Simulation summary

According to vdW-DF-C09, BiP₃Se₂Te₄ [Imm2, No. 44] has a density of states N(E) averaged over approximately E_F ± 0.2 eV of 0.497 states/eV per atom.
According to DFT-LDA, MoVSe₄ [P6̄m2, No. 187] ((0001)-plane biaxial strain: -0.75%) has a highest spin magnetic moment among all atomic sites of 0.656 Bohr magnetons.
According to GGA-PBEsol, ordered InCl₀.₇₅Br₀.₂₅ [P4/mmm, No. 123] (with the lattice vectors of Ag₄Cl₃Br) has a density of states N(E) averaged over approximately E_F ± 0.2 eV of 0.121 states/eV per atom.
As measured, SnO2 (P42/mnm) has an electron mass of 0.3 m_e (density-of-states). According to GGA-PBE, alpha-PbO2-type SnO2 [Pbcn] has an electron band mass of 0.16 m₀.
In the lab, LuF3 (orthorhombic, Pnma) at ambient pressure shows a density of 8.3 g/cm³ (298 K). At the GGA-PBEsol level, lutetium(III) fluoride (LuF₃) [P3̄m1, No. 164] (under an applied pressure of 12 GPa) shows a density of 8.067 g/cm^3 and a change in cell volume of -9.541 %.
According to GGA-PBE, Al6C3N2 [R-3m] has an enthalpy of formation of -0.52 eV per atom.
In the lab, WP (Pnma) shows a volume of 14.39 Å³/atom (diffraction). At the GGA-PBEsol level, MnP-type tungsten monophosphide [Pnma, No. 62] shows a cell volume per atom of 14.3 Å³/atom.
According to DFT-LDA, InGa4N5 [R3m] (+3% biaxial strain in the (0001) plane) (remark: doubtful) has a strain energy of 24.71 meV atom⁻¹.
According to CHGNet 0.3.0+D3(BJ) (machine-learned potential), ordered AlTe₀.₅Se₀.₅ [R3m, No. 160] has an elastic constant C11 of 39.92 GPa, an elastic constant C12 of 30.12 GPa, an elastic constant C13 of 23.49 GPa, an elastic constant C33 of 72.35 GPa and an elastic constant C44 of -18.67 GPa.
According to MACE-MPA-0+D3(BJ) (machine-learned potential), ordered CdSe₀.₃₇₅Te₀.₆₂₅ [Pm, No. 6] (uniaxial strain ε = -3.6% along [010]) has a strain energy of 4.706 meV atom⁻¹ and a uniaxial stress (tension positive) of -1.285 GPa.
At the GGA-PBE level, Ba₂SnZrO₆ [P4/mmm, No. 123] (remark: doubtful: it includes the strain energy of another functional's geometry) shows an enthalpy of formation of -2.68 eV per atom.
According to EAM (force field), CuAl₃ [C2/m, No. 12] has a Voigt–Reuss–Hill shear modulus of 37.85 GPa, a VRH-averaged elastic modulus E of 100.8 GPa, a polycrystalline Poisson's ratio ν (Hill average) of 0.332, a polycrystalline longitudinal sound velocity of 6.242 km s⁻¹, a S-wave velocity of the polycrystalline material of 3.131 km s⁻¹ and a Debye temperature from elastic wave velocities of 419.0 K.
When WO3 (monoclinic, P21/c) is measured, the band gap is 2.8 eV. According to HSE, tungstia (WO₃) [P2₁/c, No. 14] has a calculated direct gap E_g,dir of 2.557 eV.
According to LDA (VWN), lead(II) zirconate (PbZrO₃) [P4mm, No. 99] has a calculated E_g of 2.15 eV.
At the rSCAN level, W₅Ta [Cmmm, No. 65] (remark: doubtful: it includes the strain energy of another functional's geometry) shows an enthalpy of formation of -0.03 eV per atom.
In the lab, unstrained Cu2O (cuprite, Pn-3m) shows a highest zone-centre phonon of 605 cm⁻¹ (single crystal, infrared reflectance with Kramers-Kronig transformation). According to r²SCAN, cuprite (red copper oxide) ((110)-plane biaxial strain: +1.2%) (remark: without LO-TO splitting) has a maximum zone-center phonon frequency (no LO-TO splitting) of 653 cm^-1.
At the LAK level, AlIn₂N₃ [P3̄m1, No. 164] shows a lowest zone-center optical phonon frequency (negative if imaginary) of 110.0 cm^-1.
Measurements on unstrained AgGaS2 (I-42d) find a volume of 21.15 Å³/atom (diffraction). At the GGA-PBE level, chalcopyrite AgGaS2 [I-42d] (-2% biaxial strain in the (001) plane) shows a cell volume per atom of 21.8 Å³/atom.
At the LAK level, GeSb₂Se₄ [R3m, No. 160] shows an electron band mass of 0.26 m₀.
According to HSE03, NaBiHfTiO₆ [F4̄3m, No. 216] has a calculated E_g of 2.31 eV.
According to GGA-PBEsol, GaAlAs2 [P-4m2] (-4.5% biaxial strain in the (001) plane, other dimensions held) (remark: without LO-TO splitting) has a maximum zone-center phonon frequency (no LO-TO splitting) of 428 cm^-1.
At the RPBE level, ordered Ta₁.₅Nb₀.₅O₅ [Cm, No. 8] ((100)-plane biaxial strain: -0.75%) (remark: doubtful) shows an orientationally averaged effective hole mass (harmonic average) of 1.962 m₀.
At the PET-OMat-S (machine-learned potential) level, ZrScInC [P6̄m2, No. 187] shows a compression modulus of 88 GPa.
At the PBE0 level, orthorhombic caesium lead bromide ((001)-plane biaxial strain: -2.4%) shows a calculated direct gap E_g,dir of 4.555 eV.
According to vdW-DF-cx, ScAu2FeO4 [C2/m] (+1% biaxial strain in the (001) plane, other dimensions held) has a highest spin magnetic moment among all atomic sites of 3.863 Bohr magnetons.
At the GGA-PBE level, ordered Si₀.₅Ge₂.₅N₄ [I4̄, No. 82] ((001)-plane biaxial strain: -2%) shows a cell volume per atom of 11.1 Å³/atom.
At the r²SCAN level, Tl₂CoVF₇ [Imma, No. 74] shows a net spin moment of 0.46 Bohr magnetons per atom.
At the MACE-MPA-0 (machine-learned potential) level, TaNbW2C2N2 [Pmm2] (+4.5% biaxial strain in the (001) plane, other dimensions held) shows a strain energy of 106.2 meV atom⁻¹ and an average in-plane stress (tensile positive) of 31.46 GPa.
At the GGA-PBE level, RuNiAl₂ [P4/mmm, No. 123] ((001)-plane biaxial strain: +1.6%) shows a strain perpendicular to the (001) plane of -1.115 %.
At the PBE+D3(BJ) level, ScSbSe₂Te₂ [P6̄m2, No. 187] shows a cell volume per atom of 26.7 Å³/atom.
At the PET-OMat-S (machine-learned potential) level, Zr2GaSi3 [C2/m] shows a lowest zone-center optical phonon frequency (negative if imaginary) of 113.1 cm^-1.
At the GGA-PBEsol level, ordered In₀.₅Al₀.₅Sb [Cm, No. 8] (uniaxial strain ε = -1% along [001]) shows an electron band mass of 0.06 m₀.